Calculated properties

Compound	Space group	System	Functional	V/N [A^3/atom]	measured
BaSrZn2O2S2	P3m1, #156	-	r2SCAN+D3(BJ)	20.0	-
Cs2Na2Mg4Sb3As	I4mm	-	DFT (r2SCAN)	33.3	-
Hf2VMo2	R-3m	+3.6% uniaxial strain along [11-20]	DFT (PBEsol)	17.0	-
CV2	P-3m1, #164	-	hybrid DFT (HSE06)	10.5	CV2 (Pbcn): volume 10.99 Å³/atom (diffraction)
InSbSeTe2	C2/m, #12	-	r2SCAN+D3(BJ)	30.5	-
Si5GeSn4	R3m, #160	P = 2 GPa	GFN1-xTB (tight binding)	25.7	-
YPdZnGa2	I-4m2	-	DFT (PBEsol)	17.7	-
Al4NP2Bi	Pmm2, #25	-	DFT (PBEsol)	19.5	-
Ba2PtAu	Amm2, #38	P = 6 GPa	optB88-vdW	28.3	-
Zr3S2SeTe3	Cm, #8	P = 6 GPa	HSE06+D3(BJ)	22.7	-
IrB (iridium monoboride)	I41md, #109	-	BEEF-vdW	10.8	-
AlB3N4	P-4m2, #115	P = 3 GPa	DFT (PBEsol)	6.8	-